crystal & symmetry & case & functional & result & observed \\
\hline
ScB2N3 & Cm & +1.5% biaxial strain in the (001) plane & LDA & computed smallest direct gap 0.773 eV & - \\
Ge$_2$Sc$_2$Te$_5$ & No. 164 & - & LDA & hole mass (harmonic mean over directions) 0.663 m_e & - \\
PdRuFe4 & Cmme & - & PBE & volume 13.0 Å³/atom & - \\
delafossite PtCoO$_2$ & - & +1.5% biaxial strain in the (11-20) plane & PBEsol & density of states within about 0.2 eV of the Fermi level 0.198 states/eV per atom; mean Fermi velocity 5.620 10⁵ m/s; energy relative to the unstrained cell 7.177 meV/atom; mean in-plane stress, positive in tension 8.041 GPa & - \\
Nb-V-Zn compound NbVZn$_6$ & No. 123 & +1.5% biaxial strain in the (001) plane & SevenNet-0 (machine-learned potential) & volume 15.0 Å³/atom & - \\
hcp Pd & P63/mmc & - & PBE & density of states within about 0.2 eV of the Fermi level 2.442 states/eV per atom; mean Fermi velocity 2.350 10⁵ m/s & - \\
β-Si3N4 & P63/m & at 4 GPa & GFN1-xTB (tight binding) & volume 11.1 Å³/atom & Si3N4 (P63/m) at ambient pressure: volume 10.39 Å³/atom (200 K, diffraction) \\
rhombohedral perovskite potassium niobate & - & - & PBEsol & lowest optical phonon at the zone centre (negative if imaginary) 179.4 cm⁻¹; mean electronic relative permittivity 5.548; long-wavelength refractive index (mean over directions) 2.356; birefringence (extraordinary less ordinary index) -0.090 & KNbO3 (Amm2): electronic permittivity 4.5 (single crystal, at 1060 nm, square of refractive index at 1.06 um), refractive index 2.33 (at 633 nm), size of the birefringence 0.1478 (single crystal) \\
zirconium disulfide (ZrS$_2$) & - & two-dimensional crystal, +3% biaxial strain in its plane & PET-OMat-S+D3(BJ) (machine-learned potential) & lowest optical phonon at the zone centre (negative if imaginary) 126.9 cm⁻¹ & - \\
In$_2$SbBi & No. 99 & - & LDA & density of states within about 0.2 eV of the Fermi level 0.291 states/eV per atom; mean Fermi velocity 6.439 10⁵ m/s & - \\
Zn$_2$SSe & No. 160 & +1.2% uniaxial strain along [0001] & PBE0@PBE & computed band gap 3.24 eV & - \\
Cd7Ge & P4/mmm & - & PBEsol & volume 20.9 Å³/atom & - \\